At the vdW-DF2 level, ZnPbP2 [I-42d, tetragonal] shows a minimum optical phonon frequency ω_min at the Γ point (imaginary modes negative) of 57.85 cm⁻¹.
At the PET-OMat-S (machine-learned potential) level, CsOsF6 [R-3, rhombohedral] shows a volume of 19 Å³ per atom.
According to PET-OMat-S (machine-learned potential), Zn2SnS4 [I-42m, tetragonal] has an elastic tensor component C44 of 31.26 GPa, a largest normal-mode wavenumber at the simulation cell's Brillouin-zone center of 333.7 cm⁻¹, a VRH Poisson's ratio of 0.242, a vL (polycrystal) of 4.101 km s⁻¹, a polycrystalline transverse sound velocity of 2.394 km s⁻¹ and a Debye temperature from elastic constants of 276.7 K.
At the AM05 level, ZnPb5Se6 [C2/m, monoclinic] (using the CdPb5Se6 cell parameters) shows a theoretical lowest direct band-gap energy E_dir of 0.873 eV.
At the rVV10 level, ordered In0.5Al0.25Ga0.25P0.75As0.25 [Cm, monoclinic] (+1% equibiaxial strain in (010), other strain components zero) shows a theoretical lowest direct band-gap energy E_dir of 0.661 eV.
According to LDA, 1T-ZrS2 [P-3m1] has a volume of 21 Å³ per atom.
At the PBEsol level, Hf2Ta3MoC6 [P-3m1, trigonal] shows a minimum optical phonon frequency ω_min at the Γ point (imaginary modes negative) of 80.44 cm⁻¹.
At the B1WC level, NdSeF [Cmme, orthorhombic] (using the NdTeF cell parameters) shows a net magnetic moment μ of 0.0 μ_B/atom.
At the r2SCAN level, Hf3Zn2Sn [P4/mmm, tetragonal] shows a formation enthalpy of -0.2 eV/atom.
At the r2SCAN level, Al2BAs2Sb [Imm2, orthorhombic] shows an average electron effective mass of 0.26 m_e.
At the HISS level, NiAlP [F-43m, cubic] shows a K0 of 165 GPa.
According to r2SCAN, Zr2BiSb [R3m] (-2.25% uniaxial strain along [0001], other dimensions held) has a minimum optical phonon frequency ω_min at the Γ point (imaginary modes negative) of 110.4 cm⁻¹.
At the r2SCAN level, Ag2CuNbTe4 [P-42m] shows a mh* (harmonic average over directions) of 0.596 m_e.
At the RPA@r²SCAN level, AgSiAs [R3m, rhombohedral] shows a formation enthalpy of 0.1 eV/atom.
According to r²SCAN+rVV10, Hf3Te5Se [R3] has a minimum optical phonon frequency ω_min at the Γ point (imaginary modes negative) of 57.89 cm⁻¹.
At the r²SCAN-L level, HfNb2TaC4 [Pmmm, orthorhombic] shows a volume of 12 Å³ per atom.
According to r2SCAN, CrAlCl6 [R-3] has a minimum optical phonon frequency ω_min at the Γ point (imaginary modes negative) of 122.4 cm⁻¹.
According to LDA, V8Pd [I4/mmm] (at 3 GPa) has an electronic DOS in a window of about ±0.2 eV centered on the Fermi energy of 1.046 states/eV per atom.
In experiments on MgPbF6 (R-3), the volume is 13.88 Å³/atom (diffraction). According to r²SCAN+SOC, MgPbF6 [R-3, rhombohedral] has a volume of 14 Å³ per atom.
According to PBEsol, AgCd2GaS4 [Pmn21, orthorhombic] (remark: without LO-TO splitting) has a highest-frequency Γ mode without LO–TO splitting of 346 cm⁻¹.
According to PBEsol, MgTiPdIn [P4mm] has an electronic DOS in a window of about ±0.2 eV centered on the Fermi energy of 0.854 states/eV per atom, a Voigt–Reuss–Hill shear modulus of 35.64 GPa, a Young's modulus (Voigt–Reuss–Hill average) of 93.43 GPa, an elastic tensor component C11 of 113.4 GPa, an elastic tensor component C12 of 65.65 GPa and an elastic tensor component C13 of 70.75 GPa.
At the r2SCAN level, HfNbSi2O7 [C2, monoclinic] (using the HfVSi2O7 cell parameters) (remark: without LO-TO splitting) shows a highest-frequency Γ mode without LO–TO splitting of 1251 cm⁻¹.
At the r2SCAN level, BaMgGaSn2 [I-4m2, tetragonal] shows an electronic DOS in a window of about ±0.2 eV centered on the Fermi energy of 0.445 states/eV per atom, a polarization-averaged intraband plasma energy of 3.994 eV, a basal-plane Drude plasma energy ħω_p of 3.211 eV, a bare c-axis plasma frequency ωp,c of 5.219 eV, a ρ × λ (directional average) of 20.45 10⁻¹⁶ Ω m² and a basal-plane ρλ of 30.62 10⁻¹⁶ Ω m².
According to MACE-MPA-0 (machine-learned potential), ordered In0.5Al0.5Ag3 [P-6m2, hexagonal] has a Voigt–Reuss–Hill shear modulus of 24.14 GPa, a Young's modulus (Voigt–Reuss–Hill average) of 65.76 GPa, an elastic tensor component C11 of 108.0 GPa, an elastic tensor component C12 of 65.37 GPa, an elastic tensor component C13 of 59.95 GPa and an elastic tensor component C33 of 128.9 GPa.